Calculated properties

HoH3 in P-3c1 was studied in r²SCAN (remark: In frozen waves, with the same functional and other k-points, the mode nearest to the one at 294i cm⁻¹ lies at 255i, so that frequency is doubtful), where its bulk modulus of elasticity equals 87 GPa. As measured, HoH3 (P-3c1) has a bulk modulus of 87 GPa (compression in silicone oil).